Task: estimate the r2SCAN+rVV10 result for monoclinic CZGS [Pc].
Answer: volume 18 Å³ per atom

Task: estimate the r2SCAN result for interstitial nitrogen in rhombohedral MgCu5 [R32].
Answer: volume that one added N atom takes up 8.8 Å³ and change of the cell's net moment with one N atom added 0.00 μB

Task: estimate the r2SCAN+rVV10 result for a (100)-oriented surface of inverse perovskite Sc3InN.
Answer: surface energy 1.6 J/m²

Q: What does r2SCAN+rVV10 give for the (0001) surface of InAlO2 [R-3m]?
A: The work function is 3.9 eV.

Q: What does r2SCAN give for a neutral N vacancy in Y2NS [R-3m] (N-rich)?
A: The formation energy is 4.4 eV.

Q: What does HSE06+D3 give for triclinic Sb16Se21S3 [P-1]?
A: The calculated least direct gap is 1.42 eV, the calculated band gap with spin-orbit coupling is 1.31 eV, the density is 6.07 g/cm³ and the energy above competing phases is 1 meV/atom.

Task: estimate the r2SCAN result for orthorhombic PdCu7 [Cmmm].
Answer: mean energy of a set of vacancies 1.15 eV

Task: estimate the r2SCAN with spin-orbit coupling result for tetragonal Tl2CdSiTe4 [I-42m] (temperature: 300, doping: 20).
Answer: conductivity mass with 10²⁰ electrons per cm³ at 300 K 0.71 mₑ, peak power factor with electrons at 300 K for 10 fs 5.0 μW/(cm K²), peak power factor with electrons at 300 K for 10 fs along the best axis 7.2 μW/(cm K²), conductivity mass with 10²⁰ holes per cm³ at 300 K 0.62 mₑ, peak power factor with holes at 300 K for 10 fs 4.6 μW/(cm K²) and peak power factor with holes at 300 K for 10 fs along the best axis 6.1 μW/(cm K²)

Q: What does RPBE give for a (0001)-oriented surface of hexagonal FeCo3Ni3 [P63/m]?
A: The adsorption energy of H by RPBE is -0.41 eV, the adsorption energy of OH by RPBE is -0.14 eV and the adsorption energy of H less that of OH by RPBE is -0.27 eV.

Experiment gives CsNaSe (P4/nmm) a volume of 33.56 Å³/atom (diffraction).
Task: estimate the r2SCAN+rVV10 result for CsNaSe [P4/nmm].
Answer: volume 33 Å³ per atom

Task: estimate the r2SCAN result for tetragonal Ti5Te4 [I4/m].
Answer: formation energy -0.8 eV per atom

Q: What does HSE06 give for orthorhombic LiHf2N3 [Immm]?
A: The calculated band gap is 1.6 eV.

Task: estimate the r2SCAN result for interstitial Co in Sc2CuGa8 [P4/mmm].
Answer: binding energy of one added Co atom 0.50 eV, volume that one added Co atom takes up 5.6 Å³ and change of the cell's net moment with one Co atom added 0.00 μB

Q: What does r2SCAN give for double perovskite Ba2ScTaO6 [Fm-3m]?
A: The volume is 14 Å³ per atom.

Task: estimate the r2SCAN result for tetragonal Al8Ge [I4/mmm].
Answer: shear modulus 31 GPa and Young's modulus 84 GPa

Task: estimate the r2SCAN result for C15 CaPt2.
Answer: volume 19 Å³ per atom

Experimentally, BaCu2SnSe4 (Ama2) has a volume of 26.37 Å³/atom (298 K, diffraction).
Q: What does HSE06 give for orthorhombic BCTSe [Ama2]?
A: The volume is 27 Å³ per atom.

Q: What does HSE06 give for rhombohedral MgInGaO4 [R3m]?
A: The magnetic moment is 0.0 μB per atom.

Q: What does DD-r2SCANH with spin-orbit coupling give for YCuTeSe [P21/c]?
A: The excess of the least direct gap over the band gap by DD-r2SCANH is 0.00 eV.

Q: What does the study of a defect (r2SCAN+rVV10, against HSE06's band edges) give for an aluminum substitutional on germanium in triclinic Ge4SeS3 [P-1]?
A: The defect's formation energy in mid-gap, under the growth that favours it is 1.72 eV.

Q: What does r2SCAN give for orthorhombic TiMo3B4 [Amm2]?
A: The adsorption energy of H2O by r2SCAN is -1.12 eV and the adsorption energy of NH3 by r2SCAN is -1.22 eV.

Task: estimate the r2SCAN result for a (121)-oriented surface of orthorhombic perovskite calcium iridate.
Answer: work function 5.1 eV

Task: estimate the the study of a defect (r2SCAN+rVV10, against HSE06's band edges) result for a silicon substitutional on antimony in cubic GaAl3Sb4 [P-43m].
Answer: defect's formation energy in mid-gap, under the growth that favours it 0.46 eV

Q: What does r2SCAN give for a (331)-oriented surface of cubic Ta2MnOs [Fm-3m]?
A: The work function is 4.2 eV.

Task: estimate the r2SCAN+rVV10 result for the (210) surface of Co4Be3Ge [P4/mmm] (no spin).
Answer: surface energy 3.2 J/m²

Q: What does r2SCAN give for an isolated Cu solute atom in alpha-titanium aluminum carbide 312?
A: The heat of solution of Cu is 0.75 eV, the heat of solution of Cu at saturation is 0.97 eV, the change of volume by one atom of Cu is -0.9 Å³ and the excess of the heat at saturation over that from the element is 0.22 eV.

Q: What does r2SCAN give for 1T-Ta2CS2 [P-3m1]?
A: The magnetic moment is 0.0 μB per atom.

Task: estimate the r2SCAN result for the (001) surface of HoPd5Si [P4/mmm].
Answer: surface energy 1.9 J/m²

Task: estimate the r2SCAN result for Cs3Sr2H7 [I4/mmm].
Answer: density 3.23 g/cm³, energy above competing phases 18 meV/atom and cohesive energy 2.28 eV/atom

Task: estimate the r2SCAN result for a (010)-oriented surface of orthorhombic Fe5Be [Cmmm].
Answer: adsorption energy of whole N2 in r2SCAN -0.98 eV

Q: What does r2SCAN give for Mn3Ga2O8 [C2/m]?
A: The density is 4.88 g/cm³, the energy above competing phases is 19 meV/atom and the cohesive energy is 4.98 eV/atom.

Q: What does r2SCAN+rVV10 give for monoclinic Sc3Bi2Te [C2/m]?
A: The formation energy is -1.0 eV per atom.